Relaxed structures from a DFT study of interstitial Ni in SnO2 (P42/mnm)

They can include metastable forms and reference structures, such as a clean host or a free molecule. Learned potentials proposed many of the starting structures, and made any amorphous part.

A periodic cell (NiO48Sn24, charge +2, atomic moments summing to 1.9 μB), relaxed in r2SCAN:
73
Lattice="9.5187 0 0 0 9.5187 0 0 0 9.6027" pbc="T T T"
Ni 2.381 0 0.014
Sn 9.265 0.067 0.012
O 6.282 1.471 0.012
O 1.324 1.597 0.012
O 3.328 3.303 0.013
O 8.1 3.268 0.012
Sn 9.506 4.749 0.012
Sn 4.774 4.77 0.013
O 1.433 6.216 0.013
O 6.18 6.252 0.012
O 3.437 7.923 0.012
O 7.998 8.049 0.012
Sn 5.015 9.452 0.012
O 3.714 0.812 1.471
O 1.048 8.707 1.472
Sn 7.138 2.428 1.637
Sn 2.388 2.481 1.637
O 0.94 3.894 1.63
O 5.706 3.866 1.607
O 3.82 5.625 1.63
O 8.574 5.653 1.607
Sn 2.373 7.038 1.636
Sn 7.143 7.091 1.637
O 8.541 0.921 1.669
O 5.738 8.598 1.669
Sn 0.04 0.007 3.211
O 1.462 1.481 3.189
O 6.135 1.484 3.187
O 3.363 3.27 3.228
O 8.068 3.281 3.237
Sn 4.789 4.76 3.232
Sn 9.49 4.76 3.232
O 1.397 6.25 3.228
O 6.211 6.238 3.237
O 3.299 8.037 3.189
O 8.144 8.035 3.187
Sn 4.721 9.512 3.211
O 3.782 0.884 4.812
O 8.582 0.893 4.813
Sn 7.112 2.334 4.814
Sn 2.374 2.383 4.814
O 5.71 3.837 4.813
O 0.946 3.854 4.814
O 3.815 5.665 4.814
O 8.569 5.682 4.813
Sn 2.387 7.136 4.814
Sn 7.168 7.185 4.814
O 0.979 8.635 4.811
O 5.697 8.626 4.813
Sn 0.042 0.006 6.413
O 1.462 1.482 6.439
O 6.135 1.484 6.44
O 3.365 3.268 6.4
O 8.069 3.281 6.39
Sn 4.79 4.759 6.395
Sn 9.49 4.76 6.395
O 6.211 6.238 6.391
O 1.396 6.25 6.4
O 3.298 8.038 6.439
O 8.145 8.035 6.44
Sn 4.719 9.513 6.414
O 8.541 0.92 7.957
Sn 7.137 2.428 7.989
Sn 2.39 2.48 7.991
O 0.942 3.895 7.997
O 5.705 3.866 8.021
O 3.819 5.624 7.997
O 8.574 5.653 8.021
Sn 2.371 7.039 7.991
Sn 7.143 7.091 7.989
O 5.738 8.598 7.956
O 3.715 0.812 8.155
O 1.045 8.707 8.155

A periodic cell (NiO48Sn24, charge +3, net moment 1 μB), relaxed in HSE06 with forces of up to 0.14 eV/Å left:
73
Lattice="9.5187 0 0 0 9.5187 0 0 0 9.6027" pbc="T T T"
Ni 2.392 0.02 0
Sn 9.24 0.058 0
O 1.411 1.518 0
O 6.301 1.512 0
O 3.329 3.322 0
O 8.116 3.283 0
Sn 4.792 4.786 0
Sn 9.51 4.772 0
O 1.455 6.236 0
O 6.187 6.276 0
O 3.373 8.041 0
O 8.001 8.046 0
Sn 5.063 9.5 0
O 3.677 0.799 1.402
O 1.109 8.76 1.4
O 8.564 0.938 1.647
Sn 2.414 2.521 1.637
Sn 7.152 2.463 1.629
O 0.948 3.9 1.607
O 5.713 3.896 1.599
O 3.837 5.659 1.607
O 8.589 5.663 1.599
Sn 2.37 7.037 1.636
Sn 7.151 7.095 1.629
O 5.739 8.62 1.647
Sn 0.045 0.053 3.209
O 1.483 1.507 3.171
O 6.133 1.5 3.162
O 3.383 3.288 3.218
O 8.075 3.287 3.23
Sn 4.803 4.794 3.222
Sn 9.5 4.764 3.221
O 1.4 6.271 3.217
O 6.228 6.271 3.23
O 3.301 8.051 3.171
O 8.17 8.058 3.162
Sn 4.738 9.506 3.209
O 3.799 0.887 4.802
O 8.582 0.918 4.802
Sn 2.394 2.399 4.802
Sn 7.1 2.352 4.802
O 0.96 3.87 4.802
O 5.716 3.87 4.802
O 3.823 5.689 4.801
O 8.586 5.688 4.801
Sn 2.39 7.16 4.801
Sn 7.203 7.206 4.801
O 5.721 8.64 4.801
O 0.985 8.672 4.801
Sn 0.046 0.052 6.394
O 1.483 1.507 6.432
O 6.132 1.5 6.441
O 3.384 3.288 6.386
O 8.075 3.287 6.373
Sn 4.803 4.794 6.381
Sn 9.499 4.764 6.381
O 1.401 6.27 6.385
O 6.228 6.271 6.373
O 3.301 8.051 6.432
O 8.169 8.058 6.441
Sn 4.739 9.505 6.394
O 8.564 0.939 7.956
Sn 2.414 2.521 7.967
Sn 7.152 2.463 7.974
O 0.947 3.899 7.997
O 5.714 3.896 8.004
O 3.836 5.659 7.996
O 8.589 5.663 8.004
Sn 2.37 7.037 7.966
Sn 7.151 7.095 7.974
O 5.739 8.62 7.957
O 3.675 0.798 8.203
O 1.107 8.759 8.201

A periodic cell (NiO48Sn24, charge +2, net moment 2 μB), relaxed in HSE06:
73
Lattice="9.5187 0 0 0 9.5187 0 0 0 9.6027" pbc="T T T"
O 1.569 1.336 0.129
O 3.191 8.179 0.129
O 8.597 0.939 1.588
O 3.975 1.051 1.589
Sn 7.13 2.392 1.588
Sn 2.442 2.637 1.587
O 5.648 3.803 1.589
O 0.909 3.903 1.588
O 3.851 5.614 1.588
O 8.63 5.714 1.588
Sn 2.318 6.88 1.587
Sn 7.148 7.125 1.588
O 0.785 8.466 1.589
O 5.681 8.578 1.588
Ni 2.38 9.518 1.586
O 1.568 1.339 3.047
O 3.191 8.179 3.047
Sn 9.418 0.004 3.213
O 6.277 1.441 3.206
O 8.032 3.321 3.183
O 3.297 3.353 3.241
Sn 4.808 4.762 3.214
Sn 9.47 4.754 3.214
O 1.463 6.163 3.241
O 6.247 6.197 3.183
O 8.002 8.076 3.206
Sn 4.861 9.513 3.212
O 3.864 0.916 4.766
O 8.631 0.976 4.801
Sn 2.388 2.34 4.788
Sn 7.14 2.407 4.808
O 0.896 3.758 4.766
O 5.66 3.834 4.811
O 8.619 5.684 4.81
O 3.864 5.759 4.765
Sn 7.138 7.11 4.808
Sn 2.372 7.178 4.788
O 5.647 8.541 4.801
O 0.897 8.601 4.766
Sn 4.762 0.005 6.389
O 1.499 1.407 6.391
O 6.235 1.437 6.389
O 3.272 3.313 6.389
O 8.059 3.323 6.39
Sn 0.043 4.73 6.389
Sn 4.717 4.786 6.389
O 1.488 6.204 6.389
O 6.22 6.194 6.39
O 3.261 8.11 6.39
O 8.043 8.079 6.389
Sn 9.516 9.512 6.389
O 3.863 0.916 8.013
O 8.631 0.975 7.978
Sn 2.389 2.341 7.991
Sn 7.14 2.407 7.971
O 0.896 3.759 8.014
O 5.66 3.834 7.968
O 8.619 5.683 7.968
O 3.864 5.758 8.014
Sn 7.138 7.11 7.971
Sn 2.371 7.176 7.991
O 5.648 8.542 7.978
O 0.896 8.601 8.013
O 3.297 3.353 9.538
O 1.462 6.164 9.538
Sn 9.417 0.002 9.567
O 6.276 1.443 9.573
O 8.032 3.321 9.596
Sn 4.808 4.762 9.565
Sn 9.47 4.755 9.566
O 6.246 6.196 9.596
O 8.002 8.074 9.573
Sn 4.862 9.514 9.567

A periodic cell (NiO48Sn24, charge +1, net moment 1 μB), relaxed in HSE06:
73
Lattice="9.5187 0 0 0 9.5187 0 0 0 9.6027" pbc="T T T"
O 1.562 1.345 0.122
O 3.194 8.179 0.13
Ni 2.38 -0.001 1.588
O 8.592 0.941 1.589
O 3.968 1.051 1.59
Sn 7.131 2.392 1.588
Sn 2.44 2.641 1.587
O 5.656 3.804 1.588
O 0.902 3.901 1.587
O 3.858 5.616 1.59
O 8.623 5.713 1.589
Sn 2.32 6.876 1.589
Sn 7.148 7.125 1.589
O 0.792 8.466 1.587
O 5.686 8.576 1.588
O 1.566 1.338 3.046
O 3.198 8.172 3.054
Sn 9.418 0.006 3.211
O 6.274 1.44 3.205
O 8.033 3.32 3.185
O 3.297 3.361 3.241
Sn 4.812 4.761 3.216
Sn 9.466 4.756 3.215
O 1.46 6.157 3.24
O 6.245 6.198 3.186
O 8.004 8.076 3.205
Sn 4.861 9.51 3.213
O 3.865 0.92 4.767
O 8.624 0.972 4.804
Sn 2.386 2.34 4.787
Sn 7.14 2.404 4.809
O 0.894 3.759 4.763
O 5.664 3.83 4.812
O 8.615 5.686 4.814
O 3.865 5.756 4.768
Sn 7.139 7.112 4.809
Sn 2.376 7.178 4.786
O 5.656 8.546 4.804
O 0.895 8.598 4.763
Sn 4.759 0.008 6.391
O 1.495 1.405 6.389
O 6.231 1.44 6.39
O 3.272 3.31 6.391
O 8.06 3.325 6.389
Sn 0.044 4.734 6.389
Sn 4.715 4.783 6.39
O 1.487 6.207 6.388
O 6.218 6.191 6.39
O 3.265 8.112 6.39
O 8.047 8.077 6.389
Sn 0.001 9.509 6.388
O 3.865 0.919 8.016
O 8.622 0.971 7.975
Sn 2.384 2.339 7.993
Sn 7.14 2.405 7.97
O 0.895 3.761 8.011
O 5.664 3.831 7.966
O 8.615 5.687 7.968
O 3.865 5.758 8.016
Sn 7.139 7.113 7.97
Sn 2.374 7.177 7.992
O 5.655 8.545 7.976
O 0.894 8.597 8.012
O 3.3 3.36 9.539
O 1.462 6.156 9.538
Sn 9.418 0.007 9.566
O 6.274 1.441 9.574
O 8.033 3.319 9.593
Sn 4.812 4.761 9.564
Sn 9.466 4.756 9.563
O 6.246 6.197 9.594
O 8.004 8.076 9.574
Sn 4.86 9.511 9.568

A periodic cell (NiO48Sn24), relaxed in HSE06 with forces of up to 0.12 eV/Å left:
73
Lattice="9.5187 0 0 0 9.5187 0 0 0 9.6027" pbc="T T T"
Sn 9.312 0.012 0.021
O 1.395 1.53 0.005
O 6.294 1.495 0.004
O 3.325 3.315 0.004
O 8.092 3.305 0
Sn 4.777 4.767 0.002
O 6.207 6.22 0
O 3.773 0.861 1.52
O 8.564 0.939 1.644
Sn 7.155 2.435 1.625
Sn 2.405 2.463 1.632
O 0.939 3.868 1.606
O 5.696 3.858 1.602
O 3.831 5.66 1.608
O 8.602 5.673 1.605
Sn 2.353 7.068 1.633
Sn 7.143 7.097 1.625
O 0.901 8.586 1.581
O 5.734 8.598 1.616
Sn 0.021 -0.001 3.217
Sn 4.748 0.002 3.192
O 1.468 1.473 3.183
O 6.188 1.483 3.185
O 3.338 3.307 3.222
O 8.077 3.307 3.22
Sn 4.78 4.771 3.215
Sn 9.513 4.762 3.219
O 1.449 6.205 3.233
O 6.22 6.221 3.218
O 3.304 8.049 3.179
O 8.086 8.052 3.199
O 3.821 0.911 4.795
O 8.607 0.916 4.812
Sn 2.377 2.372 4.799
Sn 7.138 2.362 4.799
O 0.933 3.832 4.8
O 5.707 3.841 4.797
O 3.848 5.693 4.803
O 8.592 5.684 4.806
Sn 2.405 7.154 4.804
Sn 7.161 7.164 4.804
O 0.96 8.614 4.808
O 5.693 8.61 4.792
Sn 0.033 0.004 6.412
Sn 4.76 0.007 6.387
O 1.477 1.476 6.424
O 6.214 1.473 6.404
O 3.331 3.321 6.37
O 8.079 3.304 6.385
Sn 0.001 4.755 6.388
Sn 4.787 4.764 6.384
O 1.442 6.219 6.38
O 6.223 6.219 6.383
O 8.112 8.042 6.419
O 3.312 8.053 6.42
O 3.88 0.94 8.023
O 8.565 0.927 7.987
Sn 7.156 2.427 7.978
Sn 2.427 2.459 7.97
O 0.95 3.866 7.994
O 5.697 3.852 7.998
O 3.842 5.656 7.996
O 8.603 5.668 8.001
Sn 2.375 7.06 7.97
Sn 7.143 7.091 7.978
O 5.736 8.586 7.96
O 1.009 8.665 8.085
Ni 2.389 0.002 9.599
Sn 0.003 4.758 9.601
O 1.455 6.21 9.599
O 3.384 7.995 9.596
O 8.005 8.03 9.599
Sn 4.986 9.514 9.582

A periodic cell (NiO48Sn24, net moment 2 μB), relaxed in HSE06:
73
Lattice="9.5187 0 0 0 9.5187 0 0 0 9.6027" pbc="T T T"
Ni 2.38 -0.001 0.01
Sn 9.254 0.065 0.01
O 6.275 1.482 0.01
O 1.32 1.591 0.01
O 3.327 3.305 0.011
O 8.1 3.271 0.01
Sn 9.507 4.748 0.009
Sn 4.771 4.769 0.01
O 1.433 6.212 0.009
O 6.178 6.246 0.009
O 3.44 7.926 0.009
O 8.003 8.035 0.01
Sn 5.025 9.451 0.009
O 3.722 0.819 1.479
O 1.047 8.705 1.463
Sn 7.136 2.433 1.637
Sn 2.389 2.479 1.635
O 0.944 3.896 1.625
O 5.708 3.869 1.605
O 3.816 5.621 1.631
O 8.57 5.646 1.608
Sn 2.372 7.038 1.633
Sn 7.142 7.084 1.637
O 8.527 0.916 1.671
O 5.75 8.598 1.665
Sn 0.04 0.004 3.211
O 1.454 1.488 3.188
O 6.136 1.489 3.189
O 3.358 3.275 3.228
O 8.072 3.282 3.235
Sn 4.787 4.757 3.231
Sn 9.492 4.76 3.23
O 1.4 6.245 3.225
O 6.207 6.234 3.236
O 3.305 8.029 3.188
O 8.144 8.027 3.187
Sn 4.718 9.515 3.208
O 3.779 0.884 4.814
O 8.579 0.888 4.816
Sn 7.115 2.335 4.811
Sn 2.371 2.38 4.812
O 5.713 3.84 4.809
O 0.945 3.854 4.808
O 3.815 5.663 4.814
O 8.566 5.677 4.813
Sn 2.389 7.137 4.81
Sn 7.163 7.182 4.811
O 0.98 8.633 4.809
O 5.7 8.629 4.807
Sn 0.041 0.002 6.414
O 1.455 1.488 6.435
O 6.134 1.49 6.435
O 3.36 3.272 6.397
O 8.072 3.283 6.386
Sn 4.786 4.757 6.392
Sn 9.492 4.76 6.392
O 1.402 6.242 6.394
O 6.206 6.235 6.387
O 3.306 8.029 6.434
O 8.142 8.028 6.433
Sn 4.72 9.513 6.412
O 8.529 0.919 7.957
Sn 7.136 2.433 7.985
Sn 2.388 2.479 7.989
O 0.944 3.896 7.991
O 5.708 3.871 8.014
O 3.816 5.621 7.997
O 8.571 5.648 8.018
Sn 2.371 7.038 7.987
Sn 7.143 7.084 7.984
O 5.752 8.601 7.951
O 1.038 8.698 8.143
O 3.713 0.812 8.159

A periodic cell (NiO48Sn24, charge +3, net moment 1 μB), relaxed in DD-RSH-CAM with forces of up to 0.20 eV/Å left:
73
Lattice="9.5187 0 0 0 9.5187 0 0 0 9.6027" pbc="T T T"
Ni 2.392 0.02 0
Sn 9.238 0.046 0
O 1.425 1.506 0
O 6.311 1.509 0
O 3.315 3.328 0
O 8.103 3.295 0
Sn 4.792 4.784 0
Sn 9.51 4.774 0
O 1.468 6.231 0
O 6.2 6.263 0
O 7.991 8.049 0
O 3.358 8.052 0
Sn 5.064 9.512 0
O 3.681 0.801 1.399
O 1.105 8.759 1.396
O 8.569 0.936 1.639
Sn 2.408 2.523 1.636
Sn 7.153 2.464 1.629
O 0.941 3.897 1.606
O 5.704 3.888 1.6
O 3.843 5.661 1.606
O 8.598 5.671 1.599
Sn 2.377 7.035 1.635
Sn 7.15 7.095 1.629
O 5.734 8.622 1.639
Sn 0.039 0.056 3.21
O 1.484 1.508 3.172
O 6.148 1.494 3.166
O 3.365 3.296 3.216
O 8.067 3.296 3.226
Sn 4.8 4.792 3.221
Sn 9.503 4.767 3.22
O 1.419 6.263 3.216
O 6.236 6.262 3.225
O 3.3 8.05 3.171
O 8.155 8.064 3.166
Sn 4.744 9.503 3.21
O 3.811 0.891 4.802
O 8.59 0.928 4.802
Sn 2.392 2.396 4.802
Sn 7.105 2.36 4.802
O 0.949 3.865 4.802
O 5.706 3.868 4.802
O 3.835 5.694 4.801
O 8.597 5.691 4.801
Sn 2.392 7.162 4.801
Sn 7.198 7.198 4.801
O 5.712 8.63 4.801
O 0.973 8.668 4.801
Sn 0.04 0.055 6.394
O 1.484 1.508 6.431
O 6.147 1.494 6.438
O 3.365 3.296 6.388
O 8.067 3.296 6.378
Sn 4.8 4.792 6.383
Sn 9.503 4.766 6.383
O 1.419 6.262 6.387
O 6.235 6.262 6.378
O 3.3 8.051 6.431
O 8.154 8.064 6.437
Sn 4.745 9.502 6.393
O 8.569 0.937 7.964
Sn 2.407 2.523 7.968
Sn 7.153 2.463 7.975
O 0.941 3.897 7.997
O 5.704 3.888 8.003
O 3.843 5.661 7.997
O 8.598 5.671 8.003
Sn 2.376 7.036 7.967
Sn 7.15 7.095 7.974
O 5.733 8.622 7.964
O 3.678 0.799 8.207
O 1.103 8.758 8.204

A periodic cell (NiO48Sn24, charge +2, net moment 2 μB), relaxed in DD-RSH-CAM:
73
Lattice="9.5187 0 0 0 9.5187 0 0 0 9.6027" pbc="T T T"
O 1.567 1.348 0.129
O 3.193 8.168 0.129
O 8.591 0.926 1.588
O 3.97 1.037 1.588
Sn 7.136 2.396 1.588
Sn 2.431 2.64 1.589
O 5.659 3.814 1.588
O 0.909 3.912 1.588
O 3.851 5.605 1.588
O 8.62 5.702 1.588
Sn 2.328 6.876 1.589
Sn 7.143 7.121 1.588
O 0.79 8.479 1.588
O 5.688 8.59 1.589
Ni 2.38 9.518 1.586
O 1.568 1.347 3.047
O 3.191 8.17 3.047
Sn 4.864 0.001 3.212
O 6.274 1.451 3.203
O 8.039 3.313 3.186
O 3.296 3.351 3.234
Sn 4.811 4.761 3.214
Sn 9.467 4.756 3.215
O 1.464 6.166 3.234
O 6.239 6.204 3.186
O 8.005 8.066 3.203
Sn 9.414 9.516 3.212
O 3.864 0.917 4.766
O 8.622 0.957 4.801
Sn 2.389 2.347 4.791
Sn 7.142 2.403 4.806
O 0.9 3.772 4.767
O 5.666 3.84 4.809
O 3.86 5.745 4.767
O 8.612 5.678 4.809
Sn 7.137 7.114 4.806
Sn 2.37 7.17 4.791
O 0.896 8.6 4.766
O 5.656 8.56 4.801
Sn 4.759 0.008 6.39
O 1.493 1.417 6.389
O 6.231 1.448 6.39
O 3.281 3.307 6.389
O 8.059 3.314 6.389
Sn 0.037 4.735 6.39
Sn 4.723 4.782 6.39
O 1.479 6.21 6.389
O 6.219 6.203 6.389
O 3.267 8.101 6.389
O 8.047 8.069 6.39
Sn 0.001 9.509 6.39
O 3.864 0.917 8.014
O 8.622 0.957 7.979
Sn 2.389 2.347 7.987
Sn 7.142 2.403 7.973
O 0.9 3.772 8.012
O 5.666 3.839 7.97
O 3.86 5.745 8.012
O 8.613 5.678 7.97
Sn 7.137 7.114 7.973
Sn 2.37 7.17 7.987
O 0.896 8.6 8.015
O 5.656 8.56 7.979
O 3.296 3.35 9.545
O 1.464 6.167 9.545
Sn 4.865 0.001 9.567
O 6.274 1.451 9.576
O 8.039 3.313 9.594
Sn 4.811 4.761 9.564
Sn 9.467 4.756 9.564
O 6.24 6.204 9.593
O 8.005 8.066 9.576
Sn 9.413 9.516 9.567

A periodic cell (NiO48Sn24, charge +1, net moment 1 μB), relaxed in DD-RSH-CAM with forces of up to 0.11 eV/Å left:
73
Lattice="9.5187 0 0 0 9.5187 0 0 0 9.6027" pbc="T T T"
O 1.564 1.349 0.125
O 3.192 8.174 0.133
Ni 2.38 -0.001 1.588
O 8.588 0.932 1.588
O 3.964 1.04 1.59
Sn 7.133 2.394 1.588
Sn 2.437 2.646 1.588
O 5.66 3.812 1.588
O 0.906 3.909 1.587
O 3.854 5.608 1.59
O 8.618 5.705 1.589
Sn 2.323 6.871 1.587
Sn 7.145 7.123 1.589
O 0.795 8.476 1.587
O 5.69 8.585 1.588
O 1.568 1.343 3.043
O 3.196 8.168 3.051
Sn 9.415 0 3.21
O 6.274 1.448 3.205
O 8.036 3.315 3.186
O 3.297 3.358 3.237
Sn 4.812 4.762 3.216
Sn 9.466 4.755 3.216
O 1.461 6.16 3.235
O 6.242 6.202 3.187
O 8.004 8.07 3.204
Sn 4.864 9.516 3.212
O 3.867 0.918 4.768
O 8.62 0.961 4.801
Sn 2.388 2.343 4.788
Sn 7.141 2.404 4.808
O 0.898 3.768 4.766
O 5.667 3.836 4.809
O 3.862 5.748 4.77
O 8.612 5.68 4.811
Sn 7.138 7.113 4.809
Sn 2.373 7.176 4.785
O 0.893 8.6 4.764
O 5.66 8.557 4.801
Sn 4.758 0.007 6.391
O 1.494 1.413 6.389
O 6.23 1.446 6.39
O 3.277 3.306 6.392
O 8.06 3.318 6.39
Sn 0.04 4.736 6.389
Sn 4.72 4.781 6.39
O 1.483 6.212 6.387
O 6.218 6.199 6.389
O 3.266 8.104 6.389
O 8.048 8.071 6.389
Sn 0.002 9.51 6.388
O 3.867 0.917 8.015
O 8.618 0.96 7.978
Sn 2.386 2.341 7.994
Sn 7.141 2.404 7.97
O 0.898 3.769 8.009
O 5.667 3.837 7.968
O 3.862 5.75 8.014
O 8.611 5.681 7.97
Sn 7.137 7.113 7.971
Sn 2.371 7.174 7.991
O 0.893 8.599 8.011
O 5.659 8.556 7.978
O 3.299 3.357 9.544
O 1.462 6.159 9.542
Sn 9.414 0.001 9.567
O 6.274 1.447 9.575
O 8.037 3.315 9.592
Sn 4.812 4.762 9.564
Sn 9.466 4.755 9.563
O 6.242 6.202 9.594
O 8.004 8.069 9.574
Sn 4.863 9.517 9.569

A periodic cell (NiO48Sn24), relaxed in DD-RSH-CAM with forces of up to 0.15 eV/Å left:
73
Lattice="9.5187 0 0 0 9.5187 0 0 0 9.6027" pbc="T T T"
Sn 9.275 0.037 0.018
O 1.404 1.526 0.002
O 6.306 1.482 0.001
O 3.316 3.321 0.002
O 8.088 3.306 0
Sn 0 4.759 0
Sn 4.78 4.766 0
O 6.211 6.219 0
O 7.993 8.043 0
O 3.739 0.826 1.468
O 0.969 8.652 1.522
Sn 7.15 2.437 1.625
Sn 2.4 2.476 1.631
O 0.933 3.871 1.607
O 5.695 3.857 1.599
O 3.84 5.657 1.61
O 8.604 5.672 1.604
Sn 2.362 7.05 1.636
Sn 7.146 7.091 1.627
O 5.733 8.594 1.629
O 8.561 0.942 1.652
Sn 0.035 0.002 3.212
O 1.476 1.477 3.182
O 6.171 1.482 3.176
O 3.343 3.301 3.216
O 8.064 3.304 3.221
Sn 4.784 4.769 3.218
Sn 9.509 4.759 3.221
O 1.44 6.214 3.227
O 6.23 6.222 3.221
O 3.298 8.047 3.18
O 8.109 8.047 3.187
Sn 4.738 9.515 3.194
O 3.813 0.908 4.796
O 8.609 0.913 4.81
Sn 7.128 2.345 4.8
Sn 2.379 2.381 4.798
O 0.931 3.837 4.799
O 5.704 3.837 4.797
O 3.85 5.689 4.805
O 8.595 5.688 4.806
Sn 2.402 7.144 4.804
Sn 7.171 7.18 4.804
O 0.969 8.618 4.809
O 5.69 8.612 4.794
Sn 0.043 0.01 6.41
Sn 4.746 0.004 6.392
O 1.483 1.478 6.423
O 6.19 1.477 6.416
O 3.341 3.311 6.375
O 8.069 3.302 6.382
Sn 4.791 4.766 6.382
Sn 9.514 4.756 6.385
O 1.437 6.224 6.387
O 6.235 6.222 6.382
O 3.305 8.048 6.421
O 8.129 8.043 6.428
O 8.566 0.932 7.975
Sn 7.153 2.433 7.976
Sn 2.418 2.478 7.966
O 0.941 3.87 7.993
O 5.695 3.852 7.999
O 3.847 5.652 7.996
O 8.604 5.668 8.004
Sn 2.38 7.047 7.971
Sn 7.149 7.089 7.979
O 5.738 8.585 7.952
O 3.813 0.875 8.08
O 1.044 8.7 8.137
Ni 2.389 0.002 9.597
O 1.465 6.204 9.601
O 3.377 8 9.597
Sn 5.022 9.489 9.587

A periodic cell (NiO48Sn24, net moment 2 μB), relaxed in DD-RSH-CAM:
73
Lattice="9.5187 0 0 0 9.5187 0 0 0 9.6027" pbc="T T T"
Ni 2.38 -0.001 0.01
Sn 9.249 0.062 0.011
O 6.284 1.478 0.009
O 1.331 1.586 0.01
O 3.317 3.31 0.011
O 8.091 3.277 0.01
Sn 4.774 4.766 0.01
Sn 9.505 4.751 0.009
O 1.443 6.207 0.008
O 6.188 6.24 0.009
O 3.428 7.93 0.01
O 7.995 8.039 0.01
Sn 5.029 9.455 0.008
O 3.724 0.817 1.475
O 1.042 8.706 1.46
Sn 7.135 2.432 1.638
Sn 2.382 2.483 1.635
O 0.936 3.896 1.625
O 5.702 3.865 1.606
O 3.823 5.622 1.63
O 8.576 5.651 1.609
Sn 2.378 7.035 1.632
Sn 7.143 7.085 1.638
O 8.531 0.917 1.666
O 5.746 8.598 1.659
Sn 0.036 0.007 3.212
O 1.456 1.489 3.189
O 6.146 1.485 3.191
O 3.346 3.279 3.225
O 8.066 3.286 3.232
Sn 4.785 4.756 3.23
Sn 9.493 4.761 3.23
O 1.412 6.239 3.223
O 6.213 6.23 3.233
O 3.302 8.028 3.188
O 8.134 8.031 3.189
Sn 4.721 9.512 3.207
O 3.789 0.886 4.813
O 8.585 0.894 4.817
Sn 7.117 2.34 4.811
Sn 2.372 2.378 4.812
O 5.705 3.839 4.809
O 0.938 3.852 4.808
O 3.822 5.665 4.814
O 8.574 5.678 4.813
Sn 2.388 7.139 4.81
Sn 7.161 7.177 4.811
O 0.971 8.631 4.809
O 5.694 8.623 4.805
Sn 0.039 0.004 6.415
O 1.458 1.489 6.434
O 6.145 1.486 6.433
O 3.348 3.278 6.399
O 8.066 3.287 6.389
Sn 4.785 4.756 6.392
Sn 9.493 4.761 6.392
O 1.413 6.238 6.397
O 6.213 6.231 6.39
O 3.303 8.028 6.433
O 8.133 8.032 6.431
Sn 4.723 9.51 6.41
O 8.533 0.919 7.963
Sn 7.136 2.432 7.984
Sn 2.382 2.482 7.99
O 0.936 3.895 7.992
O 5.703 3.866 8.013
O 3.824 5.621 7.997
O 8.577 5.652 8.016
Sn 2.377 7.034 7.987
Sn 7.143 7.085 7.984
O 5.747 8.6 7.956
O 1.036 8.7 8.147
O 3.718 0.811 8.162

A periodic cell (NiO48Sn24, charge +4), relaxed in HSE06 with forces of up to 0.12 eV/Å left:
73
Lattice="9.5187 0 0 0 9.5187 0 0 0 9.6027" pbc="T T T"
Sn 9.218 0.09 -0.001
O 1.392 1.521 0
O 6.303 1.495 0.001
O 3.318 3.331 0
O 8.102 3.282 0
Sn 4.804 4.781 0
Sn 9.498 4.777 0
O 1.465 6.227 0
O 6.2 6.277 0
O 3.392 8.037 0
O 8 8.063 0.001
Sn 5.085 9.468 -0.001
O 3.571 0.747 1.298
O 1.214 8.811 1.297
Sn 2.394 2.54 1.633
Sn 7.145 2.471 1.631
O 0.925 3.894 1.606
O 5.7 3.885 1.601
O 3.859 5.665 1.605
O 8.603 5.674 1.6
Sn 2.389 7.018 1.633
Sn 7.158 7.088 1.631
O 8.574 0.947 1.659
O 5.727 8.611 1.659
O 6.11 1.487 3.15
O 8.193 8.07 3.15
Sn 0.025 0.095 3.236
O 1.496 1.497 3.17
O 3.388 3.278 3.208
O 8.056 3.288 3.235
Sn 4.806 4.802 3.223
Sn 9.496 4.757 3.223
O 1.395 6.281 3.208
O 6.246 6.27 3.235
O 3.288 8.061 3.171
Sn 4.757 9.464 3.235
O 3.81 0.874 4.802
O 8.557 0.943 4.804
Sn 2.408 2.4 4.802
Sn 7.067 2.365 4.803
O 0.962 3.862 4.802
O 5.694 3.865 4.801
O 3.822 5.697 4.801
O 8.608 5.693 4.801
Sn 2.376 7.159 4.802
Sn 7.235 7.193 4.802
O 5.745 8.615 4.802
O 0.974 8.684 4.802
Sn 0.028 0.093 6.371
O 1.496 1.498 6.432
O 3.389 3.278 6.395
O 8.056 3.289 6.369
Sn 4.807 4.801 6.38
Sn 9.496 4.757 6.38
O 1.396 6.279 6.395
O 6.247 6.27 6.369
O 3.288 8.061 6.433
Sn 4.758 9.465 6.37
O 6.109 1.488 6.454
O 8.193 8.071 6.453
O 8.574 0.949 7.945
O 5.729 8.611 7.945
Sn 2.395 2.54 7.97
Sn 7.144 2.47 7.972
O 0.925 3.894 7.997
O 5.7 3.885 8.003
O 3.859 5.664 7.997
O 8.603 5.674 8.003
Sn 2.39 7.018 7.969
Sn 7.159 7.088 7.972
O 3.571 0.748 8.303
O 1.212 8.81 8.302
Ni 2.392 0.02 9.601
